Calculated properties

crystal  space group  system  functional  remark  result  measured
calcium copper oxide CaCu2O4  I41/a  -  r²SCAN+U  -  average volume per atom 10.9 Å3/atom  -
calcium beryllium vanadium oxide Ca3BeV12O32  P1  (0 0 1)-oriented surface  r²SCAN  perhaps lowered by a distortion  surface energy γ 0.45 J m⁻²  -
Be4TeSe3  Pmn21  -  r²SCAN  -  bulk modulus B 73 GPa  -
Er6Ge2SiS14  P3  -  r²SCAN  4f levels left out  calculated band gap 1.57 eV  -
CaSnTeO6  P312  -  r²SCAN  -  bulk modulus B 107 GPa  -
yttrium iodide YI2  P-3m1  -  r²SCAN+rVV10  -  average volume per atom 35.7 Å3/atom  -
tin vanadium oxide SnVO4  Cmmm  -  r²SCAN+rVV10  -  elastic shear modulus 117 GPa; Young's modulus E 301 GPa  -
barium tin oxide BaSn3O4  P-62c  -  r²SCAN  -  average volume per atom 19.5 Å3/atom  -
HfZrO4 (HZO)  I-4m2  (1 0 0)-oriented surface  r²SCAN  on (100), next to Hf and O  ΔE‡_diss from H2(g) (r²SCAN) 0.77 eV; dissociation barrier of adsorbed H2 (r2SCAN) 0.90 eV; energy of the H2 dissociation transition state with the r2SCAN functional 0.77 eV  -
MoTi2C2O2  P63/mmc  -  r²SCAN  -  average volume per atom 11.0 Å3/atom  -
Nb2KrF12  C2/m  -  r²SCAN+rVV10  -  average volume per atom 15.4 Å3/atom  -
Sc-Ru-Bi compound Sc3Ru4Bi  Im-3m  -  r²SCAN+rVV10  -  elastic shear modulus 75 GPa; Young's modulus E 197 GPa  -
MgLaTlTeO6(1 0 1)  P4/nmm  -  r²SCAN+rVV10  -  surface energy γ 1.09 J m⁻²  -
Hg3Sb2O2F12  R-3m  -  r²SCAN+rVV10  -  average volume per atom 17.8 Å3/atom  -
SiSe2 (silicon diselenide)  C2/c  -  r²SCAN+D4  -  frequency shift per unit pressure of the highest Gamma-point phonon 6.36 cm⁻¹ per GPa; mode Grüneisen parameter of the highest-frequency zone-center phonon 0.23; dω/dP of the highest Raman-active mode 6.36 cm⁻¹ per GPa; lowest mode Grüneisen parameter among Γ-point phonons above 50 cm⁻¹ -0.38; bulk modulus from hydrostatic compression 18 GPa; maximum phonon frequency ω_max at the Gamma point (no NAC) 494 cm⁻¹  SiSe2 (bulk chain structure of edge-sharing tetrahedra, Ibam): highest zone-centre phonon 515 cm⁻¹ (Raman)
B4 zinc oxide  -  -  r²SCAN  -  average volume per atom 11.8 Å3/atom  volume 11.80 Å³/atom (diffraction)